Crystal  Symmetry  System  Theory  Result  expt.
(11-20) Ti2NO surface  No. 166  6.0 Å film  PBEsol  mean density of states in a window of roughly ±0.2 eV centred on E_F 0.819 states/eV per atom  -
CuBS2  I-42d  (110) surface, 5.3 Å film  revTPSS  calculated E_g 1.16 eV  CuBS2 (I-42d): optical gap = 3.61 eV (at an unstated temperature, by diffuse reflectance, on a powder)